Calculated properties

We ran rev-vdW-DF2 on rhombohedral MgGa2Se4 (R-3m) and found that its atomic volume is 24.5 Å^3/atom.
When CsRb2At3 (P-3m1) is calculated with DFT (r2SCAN), the atomic volume is 57.1 Å^3/atom.
When tetragonal Y3Co2Ga (P4/mmm) (ε_biax = -2.25% in the (001) plane) is calculated with HSE03, the atomic volume is 20.9 Å^3/atom.
We ran DFT (LDA) on scheelite-type CaMoO4 (ε_biax = +3% in the (110) plane) and found that its atomic volume is 12.8 Å^3/atom. Measurements on unstrained CaMoO4 (I41/a) find a volume of 12.98 Å³/atom (diffraction).
We ran DFT (LDA) on trigonal Pb2CdSSe2 (P-3m1) and found that its atomic volume is 24.5 Å^3/atom.
When InVO4 (I41/a) is calculated with MACE-MPA-0 (machine-learned potential), the atomic volume is 11.5 Å^3/atom. As measured, InVO4 (Cmcm) has a volume of 13.53 Å³/atom (diffraction).
We ran DFT-PBEsol on tetragonal NaPtPS4 (I4/mcm) (1.5 GPa) and found that its atomic volume is 21.6 Å^3/atom.
When trigonal InGa3P3Sb (P3m1) (1 GPa) is calculated with hybrid DFT (HSE06), the atomic volume is 23.4 Å^3/atom.